K4 Ni1 Sn4 (P42/n, No. 86) by r2SCAN -> energy of formation -0.23 eV/atom
In1 Ni2 (P63/mmc, No. 194) by r2SCAN -> energy of formation 0.03 eV/atom
AgF2 (silver difluoride) (Cmce, No. 64) by r2SCAN+rVV10 -> energy of formation -1.34 eV/atom; vs expt.: AgF2 (Pbca): formation enthalpy -360.1 kJ/mol (at 298 K, from a thermochemical table)
Co3BeB4 (Pm) by PBE -> energy of formation -0.27 eV/atom